Calculated properties

orthorhombic thorium nickel silicide ThNi$_{5}$Si$_{3}$ (131) (Cmcm), spin polarization neglected; r2SCAN; surface energy γ: 1.98 J m-2
orthorhombic Ca$_{2}$GeO$_{4}$ (Imma); HSE06; theoretical E$_{g}$ (direct): 4.95 eV
Hg2BeTe3 (Cmc21); HSE06; theoretical band gap E$_{g}$: 1.22 eV
orthorhombic lanthanum molybdenum oxide LaMoO$_{3}$ (121) (Pnma); PET-MAD; ΔE$_{ads}$ of undissociated N$_{2}$ (relaxed and computed with an ML potential): -1.58 eV
spinel CdFe$_{2}$O$_{4}$ (Fd$\bar{3}$m); HSE06; theoretical E$_{g}$ (direct): 3.44 eV; volumetric mass density: 5.79 g/cm^3; energy relative to the most stable decomposition products: -3 meV/atom; vs experiment: density 5.76 g/cm³ (spinel, X-ray density); CdFe2O4 (alloy, Fd-3m): smallest direct gap 2.1 eV (film, 130 nm, optical absorption)
orthorhombic lanthanum tin oxide La$_{6}$Sn$_{3}$O$_{2}$ (Cmmm); r2SCAN+rVV10 (remark: the magnetic order is undecided); max. atomic moment: 0.13 μ_B; μ_0M_s: 0.10 T; Fermi-level spin polarization magnitude: 33 %
monoclinic Ag$_{4}$ZnSi$_{2}$S$_{7}$ (Cc), start: HSE06; G0W0@HSE06; min. E$_{g}$^dir (G0W0, HSE06 start): 3.27 eV; E$_{g}$^dir − E$_{g}$ (HSE06+G0W0): 0.30 eV
cubic hafnium nickel antimonide Hf$_{3}$Ni$_{3}$Sb$_{4}$ (I$\bar{4}$3d); r2SCAN+rVV10; G: 75 GPa; Young's modulus: 190 GPa
orthorhombic ScRh$_{3}$Ga$_{2}$ intermetallic (Cmmm), (151)-oriented surface; r2SCAN; E$_{vac}$ − E$_{F}$: 4.38 eV
monoclinic Mn$_{2}$Fe$_{3}$Ga$_{3}$ intermetallic (Cm); r2SCAN; bulk elastic modulus: 120 GPa
trigonal scandium nitride Sc$_{39}$N$_{34}$ (P$\bar{3}$m1); r2SCAN; E$_{f}$: -2.03 eV/atom
tetragonal zinc beryllium oxide ZnBeO$_{2}$ (I$\bar{4}$2d); HSE06; theoretical E$_{g}$ (direct): 4.65 eV